distorted rutile CrF2 (P21/c): calculated and measured properties

Cohesive energy
- calculated, GGA-PBE: 4.36 eV/atom
- lab: 4.75 eV per atom (heats of formation)

Formation energy
- calculated, PBE+U: -2.853 eV/atom
- calculated, GGA-PBE: -2.212 eV/atom
- lab: -778 kJ/mol, or -2.69 eV/atom (formation enthalpy, 298 K)
- lab: -757 kJ/mol, or -2.62 eV/atom (formation enthalpy, 298 K)
- lab: -186.3 kcal/mol, or -2.693 eV/atom (formation enthalpy, 298 K)
- lab: -181 kcal/mol, or -2.616 eV/atom (formation enthalpy, single crystal, 298 K)

Density
- calculated, GGA-PBE: 3.57 g/cm³
- calculated, PBE+U: 3.58 g/cm³
- lab: 3.79 g/cm³ (monoclinic)

Volume
- calculated, PBE+U: 13.9 Å³/atom
- calculated, GGA-PBE: 13.94 Å³/atom
- lab: 12.96 Å³/atom (diffraction)